First-principles data

| formula | space group | system | measured | functional | remark | volume per atom [Å3/atom] |
|---|---|---|---|---|---|---|
| triclinic Mg2Zn3CdO6 | P1, triclinic | - | - | r²SCAN | - | 12.5 |
| orthorhombic BaSO4 | Cmcm, orthorhombic | - | BaSO4 (Pnma): volume = 14.44 Å³/atom (293 K, diffraction) | PET-MAD-S 1.6 (machine-learned potential) | - | 16.9 |
| Au | I4/mmm | - | Au (Fm-3m): volume = 16.96 Å³/atom (diffraction) | N12 | - | 17.5 |
| ZnMoN2 | P63/mmc | +0.75% biaxial strain in the (10-10) plane | - | LDA | - | 9.6 |
| tetragonal Ca2Cu | I4/mmm, tetragonal | - | - | SCAN | - | 28.4 |
| Ga4P3Sb | I-42m | - | - | PET-OMat-S (machine-learned potential) | - | 22.9 |
| hexagonal YLiO2 | P63/mmc, hexagonal | - | YLiO2 (P21/c): volume = 12.87 Å³/atom (diffraction) | r²SCAN | - | 15.0 |
| geikielite (MgTiO3) | R-3 | - | volume = 10.25 Å³/atom (diffraction) | r²SCAN | - | 10.2 |
| monoclinic CdZn2SSe2 | Cm, monoclinic | - | - | r2SCAN+D3(BJ)-ATM | - | 23.2 |
| Al4N3P | Pmm2 | - | - | HSEsol | - | 12.2 |
| tetragonal Si3GeSn2 | I-4m2, tetragonal | - | - | PBEsol+SOC | - | 25.2 |
| ScHfAl4 | F-43m | - | - | LAK | - | 17.7 |
| monoclinic ordered In0.5Ga1.5O3 | Cm, monoclinic | - | - | r²SCAN | - | 11.4 |
| monoclinic BaSrMgB2S6 | Cm, monoclinic | (100) plane strained biaxially by -2% | - | PBEsol | - | 20.6 |
| tetragonal Ti4Ni4In2BiSb | I-4, tetragonal | - | - | PBEsol | - | 17.1 |
| tetragonal CuCd2AlS4 | I-4, tetragonal | - | - | PET-OMAD-S (machine-learned potential) | - | 21.1 |
| Rb2Li2TeSe | Imma | - | - | r²SCAN | - | 29.7 |
| monoclinic AsB3O6 | C2, monoclinic | - | - | r²SCAN | - | 10.7 |
| cubic ordered Hf0.75Ti0.25C | Pm-3m, cubic | - | - | PBEsol | - | 11.7 |
| orthorhombic RuNiCuAl3 | Amm2, orthorhombic | - | - | MACE-MPA-0 (machine-learned potential) | - | 13.3 |
| VCu3 | I4/mmm | - | - | MACE-MPA-0 (machine-learned potential) | - | 12.6 |
| tetragonal Tl2HgSiSe4 | I-42m, tetragonal | - | - | PET-OMAD-S (machine-learned potential) | - | 30.8 |
| tetragonal Ag3Co | I4/mmm, tetragonal | - | - | EAM (force field) | not the ground state | 15.6 |
| cubic CsPbCl3 | - | - | volume = 35.22 Å³/atom (diffraction) | M06-SX | - | 36.7 |